Calculated properties

crystal, space group, case, theory, remark, result, observed
tetragonal Ga₅PAs₄, "I-4, No. 82", +1.5% isotropic strain within the (001) plane, PET-OMat-S (machine-learned potential), -, energy relative to the unstrained structure 3.387 meV per atom; half-trace of the in-plane stress tensor (compression negative) 1.518 GPa, -
monoclinic Hf₄Ti₃N₇, "C2/m, No. 12", "+2% [010] uniaxial strain, lateral dimensions fixed", r2SCAN meta-GGA, -, theoretical electronic band gap 0.00 eV, -
orthorhombic Li₂MnCl₄, "Cmmm, No. 65", -, r2SCAN+rVV10, -, maximum atom-resolved spin moment 4.405 Bohr magnetons, -
NbN, Fm-3m, on the lattice of HfN, rev-vdW-DF2, -, electronic density of states near the Fermi level (within about 0.2 eV) 0.542 states/eV per atom, -
Hf2ZrS2Se4, -, "sheet, +1% biaxial strain in its plane", GGA-PBE, -, energy relative to the unstrained structure 2.075 meV per atom; mean in-plane 2D stress (positive = tensile) 0.805 N/m, -
K3ScF6, Fm-3m, on the lattice of K3GaF6, GGA-PBEsol, doubtful, reciprocal of the direction-averaged inverse hole effective mass 4.808 m_0, -
trigonal Cu₂SSe, "P3m1, No. 156", -, GGA-PBE, doubtful: it includes the strain energy of another functional's geometry, formation energy from the elements -0.16 eV/atom, -
HfCo2, Fd-3m, at 12 GPa, DFT-LDA, -, volume 12.0 A^3/atom, HfCo2 (Fd-3m) at ambient pressure: volume 13.68 Å³/atom (diffraction)